double perovskite ScKRb2F6 in Fm-3m | AM05 (remark: doubtful) | directional harmonic mean hole mass ⟨1/mh*⟩⁻¹: 5.706 mₑ
monoclinic TiS3 in P2_1/m, +1.5% biaxial strain in (001), no Poisson relaxation | PBE+D3(BJ) (remark: doubtful) | directional harmonic mean hole mass ⟨1/mh*⟩⁻¹: 0.700 mₑ; vs observed: unstrained TiS3 (P21/m): hole mass 0.95 m_e (along b, nano-ARPES)
rhombohedral Ga2PBr in R3m | PBEsol+D3 | directional harmonic mean hole mass ⟨1/mh*⟩⁻¹: 0.483 mₑ
tetragonal Ti2LaKO6 in P4/mmm, +3% biaxial strain parallel to (100) | PBE (remark: doubtful) | directional harmonic mean hole mass ⟨1/mh*⟩⁻¹: 1.139 mₑ
rhombohedral CdPbSeTe in R3m | PBE+D3(BJ) | directional harmonic mean hole mass ⟨1/mh*⟩⁻¹: 0.742 mₑ
zinc-blende AlAs in F-43m, +1.6% biaxial strain in the (110) plane | PBEsol | directional harmonic mean hole mass ⟨1/mh*⟩⁻¹: 0.220 mₑ
monoclinic MnCdSeTe in Cm | LDA (remark: doubtful) | directional harmonic mean hole mass ⟨1/mh*⟩⁻¹: 0.426 mₑ
monoclinic ordered Cd0.5Zn0.5SiO3 in C2/c | PBE (remark: doubtful) | directional harmonic mean hole mass ⟨1/mh*⟩⁻¹: 2.511 mₑ
orthorhombic ordered Mg0.5Zn0.5Sn2O5 in Amm2 | PBEsol (remark: doubtful) | directional harmonic mean hole mass ⟨1/mh*⟩⁻¹: 1.571 mₑ
orthorhombic SnLi2Tl2S4 in Ibam | PBEsol (remark: doubtful) | directional harmonic mean hole mass ⟨1/mh*⟩⁻¹: 1.141 mₑ
rhombohedral SICl in R-3 | PBEsol | directional harmonic mean hole mass ⟨1/mh*⟩⁻¹: 0.944 mₑ
tetragonal ZrOS in P4/nmm, -1.5% biaxial strain parallel to (001) | PBE | directional harmonic mean hole mass ⟨1/mh*⟩⁻¹: 0.493 mₑ | strain-induced change in total energy: 6.429 meV atom⁻¹ | direction-averaged in-plane stress σip (positive for tension): -4.934 GPa
hexagonal BN in P-6m2, +2% biaxial strain in (0001), no Poisson relaxation | r²SCAN+rVV10 (remark: doubtful) | directional harmonic mean hole mass ⟨1/mh*⟩⁻¹: 0.958 mₑ
WTe2, 2D form, -1.5% uniaxial strain along the shortest lattice vector | PBEsol | directional harmonic mean hole mass ⟨1/mh*⟩⁻¹: 0.428 mₑ | strain-induced change in total energy: 2.602 meV atom⁻¹ | uniaxial membrane stress (negative in compression): -1.567 N/m
trigonal ordered Sc0.5Ga0.5N in P3m1, +4.5% biaxial strain in (11-20), no Poisson relaxation | WC (remark: doubtful) | directional harmonic mean hole mass ⟨1/mh*⟩⁻¹: 0.962 mₑ
Ge7Si3 in R3m | PBEsol | directional harmonic mean hole mass ⟨1/mh*⟩⁻¹: 0.070 mₑ
monoclinic ordered AlAs0.875Sb0.125 in Pm, -2.4% strain applied along the [010] axis | r²SCAN (remark: doubtful) | directional harmonic mean hole mass ⟨1/mh*⟩⁻¹: 0.327 mₑ
cubic ordered CaZr0.5Hf0.5O3 in Fm-3m | PBE | directional harmonic mean hole mass ⟨1/mh*⟩⁻¹: 1.253 mₑ
tetragonal TaScO4 in P-4m2 | PBE | directional harmonic mean hole mass ⟨1/mh*⟩⁻¹: 1.216 mₑ
monoclinic ordered Mg0.5Zn0.5O in Cm, -0.75% strain applied along the [100] axis | PBE | directional harmonic mean hole mass ⟨1/mh*⟩⁻¹: 0.861 mₑ | strain-induced change in total energy: 0.286 meV atom⁻¹ | uniaxial stress σ (positive in tension): -0.877 GPa
monoclinic ordered W0.25Mo0.75S0.75Te1.25 in Cm, strained +2.4% in shear between [010] and [001] | r²SCAN+rVV10 | directional harmonic mean hole mass ⟨1/mh*⟩⁻¹: 1.901 mₑ | strain-induced change in total energy: 2.547 meV atom⁻¹ | shear stress σs: 1.486 GPa
tetragonal ordered Hf0.5Ti0.5SiO4 in I-4m2, +2.4% biaxial strain in (001), no Poisson relaxation | PBEsol | directional harmonic mean hole mass ⟨1/mh*⟩⁻¹: 2.255 mₑ
Sb2Se3, 2D form, +4% uniaxial strain along the shortest lattice vector | PBEsol | directional harmonic mean hole mass ⟨1/mh*⟩⁻¹: 0.891 mₑ | strain-induced change in total energy: 8.485 meV atom⁻¹ | uniaxial membrane stress (negative in compression): 1.721 N/m
trigonal ordered In0.25Sc0.25Al0.5N in P3m1 | LDA | directional harmonic mean hole mass ⟨1/mh*⟩⁻¹: 0.815 mₑ
AlInO3, 2D form, in the GaAlO3 lattice | PBEsol | directional harmonic mean hole mass ⟨1/mh*⟩⁻¹: 6.227 mₑ
tetragonal ordered Cd0.2Mg0.8O in I-4m2, -1.6% biaxial strain parallel to (001) | PBEsol (remark: doubtful) | directional harmonic mean hole mass ⟨1/mh*⟩⁻¹: 1.411 mₑ
4H-SiC, -3.6% biaxial strain parallel to (0001) | r²SCAN | directional harmonic mean hole mass ⟨1/mh*⟩⁻¹: 0.698 mₑ; vs observed: unstrained SiC (4H, P63mc): hole mass 1 m_e (300 K)
Sc2Te2ClI in P3m1 | optB88-vdW | directional harmonic mean hole mass ⟨1/mh*⟩⁻¹: 0.658 mₑ
tetragonal Zr2LaNaO6 in I-42m | PBE | directional harmonic mean hole mass ⟨1/mh*⟩⁻¹: 1.274 mₑ
rhombohedral AlGaO3 in R-3c | PBE+D3 | directional harmonic mean hole mass ⟨1/mh*⟩⁻¹: 0.774 mₑ
AlTaO4 in C2/m, -1.5% uniaxial strain along [010] | r²SCAN | directional harmonic mean hole mass ⟨1/mh*⟩⁻¹: 2.625 mₑ | strain-induced change in total energy: 2.752 meV atom⁻¹ | uniaxial stress σ (positive in tension): -4.783 GPa
tetragonal BiNb2TaO10 in P-4 | PBE (remark: doubtful) | directional harmonic mean hole mass ⟨1/mh*⟩⁻¹: 2.098 mₑ